DFT results

Nb<sub>2</sub>ZrSi<sub>3</sub>O<sub>12</sub> (space group P1) / SevenNet-l3i5+D3(BJ) (machine-learned potential) / minimum optical phonon frequency ω<sub>min</sub> at the Γ point (imaginary modes negative): 37.10 cm^-1
Mn (space group Im-3m), external pressure of 6 GPa / WC / D(E) averaged from about 0.2 eV below to about 0.2 eV above E<sub>F</sub>: 1.931 states/eV per atom / spin polarization near E<sub>F</sub>: 31.96 %
AlB<sub>3</sub>N<sub>3</sub>P (space group Cm), +3% (001) biaxial strain / GFN1-xTB (tight binding) (remark: doubtful) / hole effective mass (harmonic mean over directions): 0.502 m₀
C14 Laves phase Fe<sub>2</sub>Ti, -4.5% (0001) biaxial strain / LAK (remark: doubtful) / magnetic moment: 1.1 Bohr magnetons per atom
Pb2TeS5 (space group C2/c) / MACE-MPA-0 (machine-learned potential) (remark: without LO-TO splitting) / top zone-centre optical mode: 256 cm^-1
Rb2Au2Ti2PN3 (space group Fmm2) / vdW-DF-cx / heat of formation: -0.6 eV atom⁻¹
O3-LiCoO2, +1.5% uniaxial strain along [0001] / DFT (PBEsol) / average volume per atom: 8 Å3/atom; vs measured: unstrained LiCoO2 (R-3m): volume = 8.06 Å³/atom (diffraction)
Sn<sub>2</sub>AuNi (space group P-3m1), constrained to the PtAuSn<sub>2</sub> lattice / DFT (PBE) / average nearest-neighbor distance ⟨d<sub>NN</sub>⟩: 2.750 Å / mean distance between the nickel site and the 8 closest atoms: 2.750 Å
NbW<sub>2</sub>VS<sub>8</sub> (space group Pmm2), +1% axial strain in the [100] direction / PBE+D3(BJ) / average volume per atom: 18 Å3/atom
InV<sub>2</sub>C (space group P6<sub>3</sub>/mmc), +3% (0001) biaxial strain, out-of-plane dimension fixed / vdW-DF / D(E) averaged from about 0.2 eV below to about 0.2 eV above E<sub>F</sub>: 0.866 states/eV per atom
B2 AlNi (space group Pm-3m) / DFT (PBE) / average volume per atom: 12 Å3/atom; vs measured: volume = 11.96 Å³/atom (diffraction)
In<sub>2</sub>PAs (space group P-4m2), [110]–[001] shear strain: +3.6% / RPBE / minimum optical phonon frequency ω<sub>min</sub> at the Γ point (imaginary modes negative): 57.41 cm^-1